Simulation summary

Task: estimate the HSE06 hybrid DFT result for NaLa3GeMo3O16 (space group P-4).
Answer: computed band gap 4.7 eV

Task: estimate the r2SCAN meta-GGA result for HfZr2Si2 (space group P4/mbm, #127).
Answer: computed band gap 0.0 eV

Task: estimate the r2SCAN+rVV10 result for Ba5In2O2 (space group C2/m, #12).
Answer: computed band gap 0.0 eV

In the lab, CdIn2S4 (Fd-3m) shows a band gap of 2.35 eV (single crystal, room-temperature optical absorption).
Q: What does GW (G0W0 from r2SCAN) give for spinel cadmium indium sulfide (start: r²SCAN)?
A: The computed band gap is 2.3 eV.

Task: estimate the HSE06 hybrid DFT result for Ba5Si2N6 (space group P2_12_12_1, #19).
Answer: computed band gap 2.5 eV

Q: What does r2SCAN meta-GGA give for Zr3SnN2 (space group P63/mmc)?
A: The computed band gap is 0.0 eV.

Task: estimate the HSE06 hybrid DFT result for RbPaF6 (space group Cmme, #67).
Answer: computed band gap 6.4 eV

Experiment gives RbCdAuS2 (orthorhombic) a band gap of 2.81 eV.
Q: What does HSE06 hybrid DFT give for RbCdAuS2 (space group Pcca)?
A: The computed band gap is 3.0 eV.

Task: estimate the r2SCAN+rVV10 result for La2SnAs (space group R-3m, #166).
Answer: computed band gap 0.0 eV

Task: estimate the HSE06 hybrid DFT result for SrCaTi2O6 (space group Amm2, #38).
Answer: computed band gap 3.6 eV

Q: What does HSEsol give for AgMg2AlTe4 (space group I-42m, #121)?
A: The computed band gap is 2.6 eV.

Q: What does r2SCAN meta-GGA give for Gd4Te7 (space group P-4m2)?
A: The computed band gap is 0.0 eV.

Task: estimate the r2SCAN meta-GGA result for bismuth triazide (space group P-1, #2).
Answer: computed band gap 2.6 eV

Task: estimate the r2SCAN+rVV10 result for MgPtIn4 (space group I4/mcm, #140).
Answer: computed band gap 0.0 eV

Task: estimate the r2SCAN+rVV10 result for BaRh4As12 (space group Im-3, #204).
Answer: computed band gap 0.0 eV

Measurements on CuScO2 (R-3m) find an optical gap of 3.88 eV (3-layer polytype, powder, UV-vis absorption spectra).
Q: What does HSEsol give for delafossite copper scandium oxide (space group R-3m, #166)?
A: The computed band gap is 3.6 eV.

Q: What does HSE06 hybrid DFT give for TeSO4 (space group Cc, #9)?
A: The computed band gap is 4.3 eV.

Q: What does r2SCAN meta-GGA give for CuAlTeSe (space group Cc, #9)?
A: The computed band gap is 1.5 eV.

Task: estimate the DD-RSH-CAM with spin-orbit coupling result for double perovskite barium zinc tungstate.
Answer: computed band gap 5.5 eV

Q: What does r2SCAN+rVV10 give for Sn3SbTe6 (space group P21/m)?
A: The computed band gap is 0.0 eV.

Experiment gives ZnP2 (P21/c) a band gap of 1.6 eV (black modification (type 2), single crystal, 2 K, from D exciton series, E perpendicular to c).
Task: estimate the evGW0 result for black zinc diphosphide.
Answer: computed band gap 1.7 eV

Task: estimate the r2SCANh result for Cu8MnAl15O32 (space group C2/m, #12).
Answer: computed band gap 0.0 eV

Task: estimate the G0W0 with spin-orbit coupling result for Ga7AsSe20 (space group Cm, #8).
Answer: computed band gap 1.8 eV

Task: estimate the HSE06 hybrid DFT result for TiSn7O16 (space group Immm, #71).
Answer: computed band gap 3.4 eV